Calculated properties

ordered TlAgSe<sub>0.5</sub>Te<sub>0.5</sub> in P-6m2, hexagonal | HSE06 | calculated minimum direct band gap: 0.319 eV | direction-averaged hole mass m<sub>h</sub> (harmonic mean): 0.119 m_e
ordered Sr<sub>0.5</sub>Ca<sub>0.5</sub>GeTe<sub>0.5</sub>S<sub>1.5</sub> in Pm, monoclinic | r²SCAN | calculated minimum direct band gap: 1.272 eV
ordered LaTe<sub>0.25</sub>Se<sub>0.75</sub>At in Cm, monoclinic | HSE06+D3(BJ) | calculated minimum direct band gap: 2.909 eV | direction-averaged hole mass m<sub>h</sub> (harmonic mean): 0.502 m_e | modulus of rigidity (Hill average): 9.59 GPa | E<sub>VRH</sub>: 25.80 GPa | Poisson's ratio (Voigt–Reuss–Hill average): 0.345
Y2S3 in C2/m | M08-HX | calculated minimum direct band gap: 5.104 eV [expt.: Y2S3 (monoclinic, P21/m): band gap = 2.58 eV]
NaLiZnGeSe4 in Pc | r2SCAN+rVV10+SOC | calculated minimum direct band gap: 2.117 eV
cubic Cu<sub>3</sub>N, +2.25% (001) biaxial strain | WC | calculated minimum direct band gap: 0.755 eV [expt.: Cu3N (cubic anti-ReO3, Pm-3m): smallest direct gap = 1.68 eV (film, 300 K, FTIR transmission and reflection)]
β-Si<sub>3</sub>N<sub>4</sub> in P6<sub>3</sub>/m, hexagonal | TM | calculated minimum direct band gap: 4.657 eV [expt.: Si3N4 (cubic spinel, Fd-3m): band gap = 4.8 eV (powder, soft X-ray absorption and emission spectroscopy)]
Rb<sub>2</sub>NaTcO<sub>4</sub> in I-4, tetragonal | HSE06 | calculated minimum direct band gap: 2.238 eV